Simulation summary

tetragonal Zn4Ga2Te5 in I4_1/amd, gap: HSE06, wavelength: 918, thickness: 500 | r2SCAN+rVV10 with independent particles and HSE06's gap | α(918 nm) 0.51 per μm | theoretical maximum solar cell efficiency for a film 500 nm thick 14.1 % | high-frequency dielectric constant ε∞ in the independent-particle approximation 8.90
rhombohedral Li2YZr2N4 in R-3m | r2SCAN | net magnetization 0.0 Bohr magnetons per atom
monoclinic K3AgAl4O8 in P2_1/c | r2SCAN+rVV10 | formation enthalpy -2.7 eV atom⁻¹
rhombohedral Ho2Mg3Ga6Al9 in R-3m | r2SCAN, for the best-conducting or the mean polarisation | lowest plasmon excitation energy (polarization-averaged or polarized along the best-conducting direction) 14.75 eV
CdBe4Te5 in P-4m2 | HSE06 | theoretical energy gap 2.3 eV
orthorhombic silicon carbide in Cmc2_1 | r2SCAN | average volume per atom 10 Å^3/atom [experiment: SiC (R3m): volume 10.33 Å³/atom (diffraction)]
Nb2BS MAX phase | r2SCAN | net magnetization 0.0 Bohr magnetons per atom
trigonal ZnBe15O16 in P3m1 | r2SCAN | average volume per atom 7 Å^3/atom
monoclinic Lu2Sc4SiS5 in C2/m | r2SCAN | formation enthalpy -1.9 eV atom⁻¹
InAl4As5 in I-4 | HSE06 | theoretical energy gap 2.1 eV
rhombohedral La2GeTe in R-3m | Boltzmann transport with scattering in proportion to the density of states (r2SCAN's bands fitted to HSE06's, with spin-orbit coupling) | undoped Seebeck coefficient at 300 K (scattering rate proportional to the DOS) -21 uV/K | n-type Seebeck coefficient S (n = 10²⁰ cm⁻³, T = 300 K, scattering rate ∝ DOS) -23 uV/K | thermopower at p = 10²⁰ cm⁻³ and T = 300 K with a scattering rate proportional to the density of states -18 uV/K
Nd2ScInO6 in P31m, (11-21) surface | r2SCAN+rVV10 (remark: may be polar) | γ_surf 1.5 J/m^2
orthorhombic tantalum hemicarbide in Pnnm | r2SCAN | bulk modulus B0 274 GPa
triclinic Ca4Al3CrSiBO14 in P1 | r2SCAN+U | frequency of the softest optical mode at the Brillouin-zone center 64 1/cm
Zn2SnSiAs4 in I-42m | r2SCAN+rVV10 | volumetric mass density 5.22 g/cm^3 | E_coh per atom 3.22 eV atom⁻¹
monoclinic LiMg2SbP in P2_1, (101) surface | r2SCAN+rVV10 | γ_surf 0.6 J/m^2
orthorhombic zinc diarsenide in Pna2_1 | r2SCAN | net magnetization 0.0 Bohr magnetons per atom
tetragonal titanium dinitride in I4/mmm | r2SCAN | average volume per atom 11 Å^3/atom
rhombohedral NiMo(BO3)2 in R-3, temperature: 300 | r2SCAN+U | relative weight of four-phonon processes in the scattering of heat-conducting phonons at 300 K (r2SCAN+U Boltzmann transport) 3.0 % | MFP above which phonons contribute half of κL at 300 K from the Boltzmann transport equation with r²SCAN+U 51.8 nm | gain in phonon thermal conductivity at 300 K with a single isotope per element (r2SCAN with a Hubbard U) 4.1 %
orthorhombic Rb2HfO3 in Cmcm | HSE06+D3 | formation enthalpy -2.6 eV atom⁻¹
triclinic Ir4Ge3As2Se3 in P1 | r2SCAN+rVV10 | average volume per atom 18 Å^3/atom
monoclinic CuHgGe2O6 in P2_1/c, temperature: 300 | Boltzmann equation in PET-OMat, on a structure that the potential relaxed and DFT didn't | average lattice thermal conductivity at 300 K from the Boltzmann transport equation with a machine-learned potential 1.18 W/m-K | highest principal lattice thermal conductivity at 300 K from the Peierls–Boltzmann equation with a machine-learned force field 1.66 W/m-K | lattice thermal conductivity along the least conductive direction at 300 K (BTE, machine-learned potential) 0.87 W/m-K | lattice thermal conductivity anisotropy ratio κ_max/κ_min at 300 K (BTE, machine-learned potential) 1.90 | Tr(κL)/3 of the isotope-pure crystal at 300 K from the phonon Boltzmann equation with an ML interatomic potential 1.18 W/m-K | MLIP-BTE average phonon linewidth normalized by frequency at 300 K 4.21 %
orthorhombic LiAlSi3 in Pnma | r2SCAN | formation enthalpy 0.0 eV atom⁻¹
tetragonal Cu2BeO4 in I4_1/amd | r2SCAN+U | theoretical Eg (direct) 1.05 eV
rhombohedral YSc7O4 in R3m | r2SCAN | resistivity ρ at 300 K 106 μΩ cm
Ca2Mg2Cu6Zn9 in R-3m, (0001) surface | r2SCAN | γ_surf 1.1 J/m^2
hexagonal SiB in P6_3/mmc | r2SCAN | volumetric mass density 3.13 g/cm^3 | ΔE vs. competing phases 756 meV atom⁻¹ | E_coh per atom 4.70 eV atom⁻¹ | N(EF) 0.37 per eV per atom
KSbO3-type Bi3Os3O11 | r2SCAN | bulk modulus B0 176 GPa
tetragonal indium monoxide in I4/mmm | HSE06 | theoretical Eg (direct) 1.64 eV | theoretical electronic band gap Eg with SOC included 1.64 eV
orthorhombic zinc tellurite in Pbca | r2SCAN+rVV10 | net magnetization 0.0 Bohr magnetons per atom
fluorite-type thulium dihydride | r2SCAN | width of the transparency window above the lowest plasmon 0.50 eV | hyperbolic bandwidth 0.00 eV | chroma √(a*² + b*²) 29 | L* value 44 | a* (CIE 1976 L*a*b*) -14 | CIE 1976 colour parameter b* -26
Nb4O3N in Pm-3m | r2SCAN | width of the transparency window above the lowest plasmon 0.00 eV | hyperbolic bandwidth 0.00 eV | chroma √(a*² + b*²) 0.0 | L* value 92 | a* (CIE 1976 L*a*b*) 0.00 | CIE 1976 colour parameter b* 0.0